Calculated properties

Q: What does rSCAN give for As_P in pyrite-type PtP2 (Pa-3, no. 205) (1 out of 32)?
A: The computed largest spacing between adjacent energy levels near the Fermi level is 1.242 eV and the computed highest occupied to lowest unoccupied eigenvalue gap is 1.242 eV.

Q: What does r2SCAN meta-GGA give for Cd_Si in pyrite-type SiN2 (dopant: Cd, 6.25%)?
A: The computed largest spacing between adjacent energy levels near the Fermi level is 4.211 eV and the computed highest occupied to lowest unoccupied eigenvalue gap is 0.313 eV.

Task: estimate the r2SCAN meta-GGA result for neutral Sb_As (next to 1 Al and 3 Ga) in Ga2Al2As3Sb (P3m1, no. 156) (32-site supercell).
Answer: computed largest spacing between adjacent energy levels near the Fermi level 0.450 eV and computed highest occupied to lowest unoccupied eigenvalue gap 0.450 eV

Task: estimate the PBEsol+D3 result for neutral H_i in rock-salt SrS (Fm-3m, no. 225) (32-site supercell).
Answer: computed largest spacing between adjacent energy levels near the Fermi level 1.231 eV and computed highest occupied to lowest unoccupied eigenvalue gap 0.591 eV
As measured, undoped SrS (Fm-3m) has a band gap of 4.32 eV (an indirect gap, at an unstated temperature).

Task: estimate the HSE06 hybrid DFT result for GaAl3PAs3 (Amm2).
Answer: computed largest spacing between adjacent energy levels near the Fermi level 2.026 eV and computed highest occupied to lowest unoccupied eigenvalue gap 2.026 eV

Task: estimate the r2SCAN50 result for Ga3Al3AsSb5 (P3m1).
Answer: computed largest spacing between adjacent energy levels near the Fermi level 2.961 eV and computed highest occupied to lowest unoccupied eigenvalue gap 2.961 eV

Task: estimate the HSE12 result for Ga_Zn in silver zinc iodide Ag2ZnI4 (Pmn2_1, no. 31) (1 out of 4).
Answer: computed largest spacing between adjacent energy levels near the Fermi level 1.483 eV, computed highest occupied to lowest unoccupied eigenvalue gap 1.016 eV, M_tot per cell 1 Bohr magnetons and largest single-site spin moment (m_max) 0.283 Bohr magnetons

Q: What does M06-HF give for TaNb3O10 (P1)?
A: The computed largest spacing between adjacent energy levels near the Fermi level is 10.83 eV and the computed highest occupied to lowest unoccupied eigenvalue gap is 10.83 eV.

Task: estimate the SCAN result for Sc_In (site 3 of 3) in indium aluminum nitride In3Al5N8 (Cm, no. 8) (1 out of 9).
Answer: computed largest spacing between adjacent energy levels near the Fermi level 2.328 eV and computed highest occupied to lowest unoccupied eigenvalue gap 2.328 eV

Task: estimate the HSE06 hybrid DFT result for a neutral Se vacancy in MgCdSeTe (Cc) (32-atom cell).
Answer: computed largest spacing between adjacent energy levels near the Fermi level 2.204 eV and computed highest occupied to lowest unoccupied eigenvalue gap 2.204 eV

Task: estimate the HSE06 hybrid DFT result for neutral Vac_Se (next to 3 Hg and 1 Zn) in mercury zinc selenide HgZnSe2 (Pmn2_1, no. 31) (32-site supercell).
Answer: computed largest spacing between adjacent energy levels near the Fermi level 1.640 eV and computed highest occupied to lowest unoccupied eigenvalue gap 1.640 eV

Q: What does AM05 give for Sn substituting for Sb (site 2 of 2) in B6P3AsSb2 (Cm) (1 in 12)?
A: The computed largest spacing between adjacent energy levels near the Fermi level is 0.363 eV and the computed highest occupied to lowest unoccupied eigenvalue gap is 0.000 eV.